r2SCAN+D3(BJ)-ATM predicts that AtCl₂F₃Si (Cmce) (pressure: 0.5 GPa) has a calculated lowest direct bandgap of 2.533 eV.
HSE12s gives F₂NbO₈VZr₂ (Cm) a calculated lowest direct bandgap of 4.970 eV.
TPSSh gives gallium(III) oxide (Pnma) (+2.25% strain applied along the [100] axis) a calculated lowest direct bandgap of 2.753 eV. In the lab, unstrained Ga2O3 (β, C2/m) shows a smallest direct gap of 4.9 eV (ARPES).
DD-r2SCANH gives chalcopyrite cadmium germanium phosphide (I4̄2d) (+2.4% biaxial strain in (110), no Poisson relaxation) a calculated lowest direct bandgap of 1.280 eV and a median energy of optical transitions of 4.234 eV. Experimentally, unstrained CdGeP2 (I-42d) has a band gap of 1.8 eV.
B3LYP gives chalcopyrite cadmium germanium arsenide (remark: doubtful: the run may have ended in a false, metastable or unconverged electronic or spin state) a calculated lowest direct bandgap of 0.175 eV. When CdGeAs2 (I-42d) is measured, the band gap is 0.53 eV.
DFT-PBEsol predicts that Mg₅S₈Zn₃ (Pm) has a calculated lowest direct bandgap of 2.701 eV.
v2-sregTM predicts that GeN₈PbSi₄ (I4̄) (applied [100]–[001] shear of +1.5%) has a calculated lowest direct bandgap of 2.390 eV.
DFT-r2SCAN gives OSSb (I4/mmm) (using the BiSO cell parameters) (remark: doubtful: the gap is so narrow that the bands may be crossed or inverted) a calculated lowest direct bandgap of 0.755 eV.
DFT-r2SCAN gives GeMg₂O₆Si (P1) (-0.75% strain applied along the [001] axis) a calculated lowest direct bandgap of 1.144 eV.
N12-SX gives BaBiCuS₃ (P2₁/m) (+1.5% strain applied along the [010] axis) a calculated lowest direct bandgap of 1.821 eV.
DFT-r2SCAN predicts that Cs3SbBr6 (Fm-3m) has a calculated lowest direct bandgap of 3.165 eV.
DFT-HSE06 gives ε-molybdenum(VI) oxide (-1.5% strain applied along the [100] axis) a calculated lowest direct bandgap of 3.861 eV. Experiment gives MoO3 (orthorhombic alpha-MoO3, Pnma) a smallest direct gap of 3.2 eV (nanostructure, diffuse reflectance spectroscopy).
evGW0@r2SCAN predicts that CO2 (P42/mnm) (at 4 GPa) has a calculated lowest direct bandgap of 11.77 eV.
HSE06+D3(BJ) predicts that C₂₈H₁₈N₆ (P1̄) has a calculated lowest direct bandgap of 0.480 eV.
HLE17 gives Cs₂Hg₂S₃ (C2/m) a calculated lowest direct bandgap of 1.243 eV.
TASK gives CuZn2GaTe4 (I-42m) a calculated lowest direct bandgap of 1.608 eV.